## WTiC2(11-20) (space group R-3m), film 4.6 angstroms in thickness
PBE results
remark: doubtful: it includes the strain energy of another functional's geometry
E_surf: 3.15 J/m²

## Au2InGa2 (space group P63/mmc)
r2SCAN results
cell length a: 4.242 Å
lattice constant c: 12.97 Å
crystal density: 10.65 g/cm^3
average nearest-neighbour interatomic distance: 2.664 Å
smallest interatomic separation: 2.616 Å
measured: a = 4.205, c = 12.967 Å (powder X-ray diffraction)

## InAlO3 (space group R32)
r2SCAN results
remark: doubtful: it includes the strain energy of another functional's geometry
formation enthalpy: -2.45 eV per atom

## Hg2PBr(11-20) (space group R3m), film 4.3 angstroms in thickness
LDA results
ionization potential: 5.98 eV

## TiTaC2 (space group R-3m)
PET-OMat-S (machine-learned potential) results
volume: 10.7 Å³/atom

## W2Si3Ge (space group Amm2)
PBEsol results
volume: 13.8 Å³/atom

## Sc3AlN4 (space group C2/m)
PBEsol results
volume: 10.5 Å³/atom

## GaAl5P6 (space group Cm), neutral Al vacancy (site 3 of 5), 36-atom cell
r2SCAN results
mean outward relaxation of the nearest neighbours around the defect: 0.010 Å
largest displacement magnitude among host-lattice atoms: 0.035 Å

## V2RhCoGe2(100) (space group Pmn21), film 5.6 angstroms in thickness
vdW-DF-cx results
remark: doubtful: it includes the strain energy of another functional's geometry
E_surf: 2.23 J/m²

## SmOCl (samarium oxychloride) (space group P4/nmm), (100) surface, film 3.9 angstroms in thickness
PBEsol results
E_vac − E_F: 5.61 eV

## Tl2ZnGeSe4(100) (space group I-42m), film 11.9 angstroms in thickness
HSE06@PBE results
ionization potential: 5.94 eV

## HfSn(001) (space group P213), film 11.2 angstroms in thickness
PBEsol results
E_vac − E_F: 3.92 eV

## WSeTe (space group P-6m2), Mo(W) center (next to 6 Te), on 1 of 8 sublattice sites
HSE06@PBE results
calculated largest spacing between adjacent energy levels near the Fermi level: 1.074 eV
calculated energy separation between the highest filled and lowest empty states: 1.074 eV

## YOI (yttrium oxyiodide) (space group P4/nmm), atomically thin sheet, layer number N = 1
PBE+D3(BJ) results
calculated minimum direct band gap: 3.932 eV

## MoN (molybdenum mononitride) (space group P63/mmc), O(i)⁰ center, 32-atom simulation cell
LDA results
density of states within about 0.4 eV of the Fermi energy: 0.363 states/eV per atom

## SrCaSn2O6 (space group Fm-3m)
MACE-MPA-0 (machine-learned potential) results
bulk elastic modulus: 146 GPa

## rock-salt lithium chloride(001), film 7.6 angstroms in thickness
HSEsol results
electron affinity (EA): 1.01 eV

## Sc2InGaO6 (space group Cm), Cl(O) center (next to 1 Ga), on 1 of 18 sublattice sites
PBEsol results
remark: doubtful: it includes the strain energy of another functional's geometry
substitution energy: 3.35 eV

## 4H-germanium
HSEsol results
calculated largest spacing between adjacent energy levels near the Fermi level: 0.580 eV
calculated energy separation between the highest filled and lowest empty states: 0.580 eV

## B2 PdCu
PET-MAD-S 1.6 (machine-learned potential) results
volume: 13.2 Å³/atom
measured: volume 13.34 Å³/atom (diffraction)

## Pd (palladium) (space group Fm-3m)
SCAN results
volume: 14.8 Å³/atom
measured: volume 14.75 Å³/atom (diffraction)

## RuCoAl2 (space group Fm-3m)
PBEsol results
remark: doubtful
density of states within about 0.4 eV of the Fermi energy: 0.515 states/eV per atom

## α-tin(311) (space group Fd-3m), 12.0 Å thick hydrogen-passivated film
AM05 results
ionization potential: 4.61 eV

## C54 titanium digermanide (space group Fddd)
PBEsol results
cell length a: 4.994 Å
lattice constant b: 8.525 Å
lattice constant c: 8.739 Å
crystal density: 6.896 g/cm^3
average nearest-neighbour interatomic distance: 2.611 Å
smallest interatomic separation: 2.611 Å
measured: a = 8.611, b = 5.031, c = 8.789 Å (powder XRD, on the paper's own axes), density 6.69 g/cm³ (TiSi2 type, X-ray)

## NiFe(001) (space group Pmma), film 17.2 angstroms in thickness
vdW-DF2 results
E_vac − E_F: 4.45 eV

## B1 lead selenide
GFN1-xTB (tight binding) results
isotropic shear modulus μ (Hill approximation): 47.39 GPa
modulus of elasticity (Hill average): 122.3 GPa
c11: 284.4 GPa
c12: 3.37 GPa
c44: 18.07 GPa
Poisson's ratio (Hill): 0.290
measured: shear modulus 25.4 GPa, Young's modulus 65.2 GPa (rock salt, ultrasonic sound velocity), C11 123.7 GPa (300 K), C12 19.8 GPa (rock salt, 195.8 K), C44 15.9 GPa (300 K), Poisson's ratio 0.27 (polycrystal, PECS sintered)

## perovskite YTiO3 (space group Pnma), (100) surface, 11.4 Å film
PBE results
density of states within about 0.2 eV of the Fermi energy: 0.274 states/eV per atom
spin polarization near the Fermi level: 92.72 %
maximum spin magnetic moment on a single atom: 0.577 μB

## Li3Ag (space group P63/mmc), (0001) surface, 7.0 Å film
PBEsol results
average nearest-neighbour interatomic distance: 2.745 Å
film thickness (nucleus to nucleus): 4.556 Å
smallest interatomic separation: 2.667 Å

## Ti4Si3Ge (space group Pmmm)
PBE results
remark: doubtful: it includes the strain energy of another functional's geometry
formation enthalpy: -0.50 eV per atom

## SiO2 (silica) (space group P1), P(O) center (site 6 of 8), on 1 of 16 sublattice sites
PBEsol results
calculated largest spacing between adjacent energy levels near the Fermi level: 2.760 eV
calculated energy separation between the highest filled and lowest empty states: 1.297 eV
measured: undoped SiO2 (phase not stated): band gap 9.0 eV (300 K)

## GeSi7C8 (space group P3m1), Ga(Si) center (site 6 of 7), 14.3% Ga substitution
PBE results
remark: doubtful
net spin magnetic moment per cell: 0.153 μB
maximum spin magnetic moment on a single atom: 0.023 μB

## InSn (space group C2/m), (010) surface, 4.9 Å film
optB88-vdW results
E_vac − E_F: 4.30 eV